Calculated properties

Formula & Symmetry & System & Functional & Remark & Result & experimental value \\
\hline
CaAg$_3$Ga$_3$ & P2$_1$/m, #11 & (010) surface, d$_{slab}$ = 4.4 Å & r2SCAN & doubtful: it includes the strain energy of another functional's geometry & E$_{surf}$ 0.80 J m⁻² & - \\
Na$_4$H$_4$ClF$_7$ & Cm, #8 & - & HSE06 & - & ρ 2.202 g/cm³; average nearest-neighbor distance 1.454 Å; unit-cell parameter a 9.656 Å; unit-cell parameter b 7.068 Å; lattice constant c 7.413 Å; β angle of the conventional unit cell 128.0 ° & - \\
BeCd2ZnS4 & R3m & - & PET-OMat-S (machine-learned potential) & - & bulk modulus B 62 GPa & - \\
Rh$_4$Pt & I4/m, #87 & point defect Pt$_{Rh}$ (q = 0), 30-atom host supercell & HSE06 & - & density of electronic states g(E) within roughly 0.4 eV on either side of the Fermi level 1.022 states/eV per atom & - \\
Zr$_3$TiFe$_4$H$_4$ & Fmm2, #42 & - & r2SCAN & doubtful: the cells may be in different spin or electronic states, so their differences needn't come from the stated change & bulk modulus B 122 GPa & - \\
GaAl$_3$N$_4$ & Cc, #9 & - & M08-SO & - & theoretical largest eigenvalue gap in the neighborhood of the Fermi level 7.019 eV; theoretical HOMO-LUMO gap 7.019 eV & Al0.75Ga0.25N (alloy, wurtzite, P63mc): band gap = 5.25 eV (film, 300 K, deep-UV photoluminescence) \\
WPt$_4$ & I4/m, #87 & - & BEEF-vdW & - & density of electronic states g(E) within roughly 0.4 eV on either side of the Fermi level 0.820 states/eV per atom & - \\
Hf$_2$ZrTi$_3$Sn$_3$ & Amm2, #38 & - & MS-B86bl & - & mean atomic volume 20.5 Å3/atom & - \\
Ba$_4$As$_2$Se & Fd$\bar{3}$m, #227 & - & r2SCAN & - & electron effective mass m* 0.42 m0 & - \\
RuAl$_2$ & Fddd, #70 & - & WC & - & theoretical HOMO-LUMO gap 0.083 eV & - \\
ZrTi3N & Pm-3m & neutral Ti-on-Zr antisite, 35-atom cell, from the pure elements & r2SCAN & - & energy of formation -0.26 eV & - \\
InGa5Al4P6Sb4 & Cm & - & PBEsol & - & mean atomic volume 24.1 Å3/atom & - \\
InGaTe$_3$ & P2$_1$/c, #14 & (001) surface, d$_{slab}$ = 11.0 Å & HSE06 & - & average nearest-neighbor distance 2.620 Å; distance between the top and bottom atomic planes of the slab 10.05 Å; shortest interatomic distance d$_{min}$ 2.508 Å & - \\
V4CuTe8 & F-43m & (001) surface, 16.1 Å film & MS-PBEl & doubtful: it includes the strain energy of another functional's geometry & E$_{surf}$ 0.32 J m⁻² & - \\
SnGeSTe & Pm & - & rVV10 & - & bulk modulus B 27 GPa & - \\
inverse perovskite Ba$_3$PbO & Pm$\bar{3}$m, #221 & - & vdW-DF & - & bulk modulus B 36 GPa & - \\
Zr$_4$AgZn & P4/mmm, #123 & (110) surface, d$_{slab}$ = 4.6 Å & HISS+SOC & doubtful: it includes the strain energy of another functional's geometry & E$_{surf}$ 1.85 J m⁻² & - \\
Sn$_5$BiSe$_6$ & C2/m, #12 & (010) surface, d$_{slab}$ = 6.2 Å & PBEsol & doubtful & density of electronic states g(E) within roughly 0.2 eV on either side of the Fermi level 0.232 states/eV per atom & - \\
Hf$_2$TiS$_5$Se & - & freestanding sheet & HSE06 & - & electron affinity 5.24 eV & - \\
Be3HgTe2S2 & Cmm2 & - & PBEsol & - & directionally averaged hole effective mass (harmonic mean) 0.228 m0; isotropic shear modulus μ (Hill approximation) 31.68 GPa; polycrystalline Young's modulus (Hill) 81.89 GPa; highest zone-center phonon frequency of the computed cell 529.7 cm⁻¹; Be$_3$HgTe$_4$–Be$_3$HgS$_4$ mixing energy (P$\bar{4}$3m endmembers as reference) 72.17 meV per atom; Hill-averaged Poisson ratio 0.292 & - \\
Ni2Cu & I41/amd & - & HSE06 & - & theoretical E$_{gap}$ 0.00 eV & - \\
Zr$_2$In & C2/m, #12 & (001) surface, d$_{slab}$ = 6.9 Å & HSE06 & doubtful: it includes the strain energy of another functional's geometry & E$_{surf}$ 1.50 J m⁻² & - \\
BaCaAs2 & P-6m2 & (11-20) surface, 11.8 Å film & rev-vdW-DF2 & - & E$_{vac}$ − E$_F$ 2.89 eV & - \\
WRu2Ni & P4/mmm & Au substituting for Ni, 1 in 8 & r2SCAN+SOC & - & density of electronic states g(E) within roughly 0.4 eV on either side of the Fermi level 0.670 states/eV per atom & - \\
Ca4FeO5 & I4/m & (110) surface, 10.4 Å film & TASK & - & density of electronic states g(E) within roughly 0.2 eV on either side of the Fermi level 0.149 states/eV per atom; spin polarization around the Fermi energy -94.95 %; max. atomic spin moment m$_s$ 3.739 μ_B & - \\
SrTi$_4$O$_8$ & R$\bar{3}$m, #166 & point defect La$_{Sr}$, 1-in-4 replacement & r2SCAN+SOC & - & substitutional energy -0.38 eV & - \\
InGa$_4$As$_5$ & I$\bar{4}$m2, #119 & point defect V$_{As}$ (q = 0) (site 3 of 3), 30-atom host supercell & HSE06 & - & theoretical largest eigenvalue gap in the neighborhood of the Fermi level 1.054 eV; theoretical HOMO-LUMO gap 0.000 eV & Ga0.8In0.2As (alloy, F-43m): band gap = 1.13 eV (film, 300 K, direct, epitaxial single crystal on (100) GaAs, n = 1e17 to 1e18 cm-3, electroreflectance) \\
Mg$_2$CoSn & P6$_3$/mmc, #194 & (0001) surface, d$_{slab}$ = 8.6 Å & HSE06 & - & theoretical E$_{gap}$ 0.00 eV & - \\
BaNiCu$_2$ & R$\bar{3}$m, #166 & (11$\bar{2}$0) surface, d$_{slab}$ = 6.2 Å & BLYP & doubtful: it includes the strain energy of another functional's geometry & E$_{surf}$ 0.83 J m⁻² & - \\
V$_2$SeS$_3$H$_2$ & Pm, #6 & - & vdW-DF2 & - & mean atomic volume 15.3 Å3/atom & - \\
Nb$_2$IrPdSi$_2$ & Pmc2$_1$, #26 & (010) surface, d$_{slab}$ = 7.3 Å & HSE06 & - & density of electronic states g(E) within roughly 0.2 eV on either side of the Fermi level 0.588 states/eV per atom & - \\
HfTi$_4$C$_5$ & I4/mmm, #139 & (110) surface, d$_{slab}$ = 8.7 Å & r2SCAN & - & density of electronic states g(E) within roughly 0.2 eV on either side of the Fermi level 0.150 states/eV per atom & - \\